First-principles data

GFN1-xTB (tight binding) predicts that Ga₃AlO₆ (Cm, monoclinic) (at 2.5 GPa) has an average volume per atom of 10.8 A^3/atom.

PBE gives Hf3TaSi8 (C222) an average volume per atom of 15.8 A^3/atom.

PET-OMat-S (machine-learned potential) predicts that ScInAlN3 (P3m1) has an average volume per atom of 11.0 A^3/atom.

PBEsol gives Sr2ZrTiO6 (Fm-3m) (+2% uniaxial strain along [111]) an average volume per atom of 13.0 A^3/atom.

When CuGaO2 (R-3m) is measured, the volume is 11.32 Å³/atom (diffraction). PBE predicts that copper gallium oxide (P4/mmm, tetragonal) has an average volume per atom of 10.4 A^3/atom.

LDA gives HfNb₂TiC₄ (C2/m, monoclinic) (-1% biaxial strain in the (100) plane) an average volume per atom of 10.7 A^3/atom.

PBEsol gives ScMnNi₂P₂ (Pmn2₁, orthorhombic) (+3% biaxial strain in the (001) plane) an average volume per atom of 12.9 A^3/atom.

MACE-MPA-0 (machine-learned potential) predicts that RuNiGeSi (Pmn2₁, orthorhombic) has an average volume per atom of 13.8 A^3/atom.

r2SCAN+D3(BJ) gives TaSn₃Se₈ (P2/m, monoclinic) (+0.5% biaxial strain in the (010) plane) an average volume per atom of 26.0 A^3/atom.

rev-vdW-DF2 predicts that Pb₃SnO₄ (P4mm, tetragonal) has an average volume per atom of 19.9 A^3/atom.

LDA gives MgZnSe2 (P63mc) an average volume per atom of 23.8 A^3/atom.

MACE-MPA-0+D3(BJ) (machine-learned potential) gives GaAl₃O₆ (R3, rhombohedral) an average volume per atom of 8.9 A^3/atom.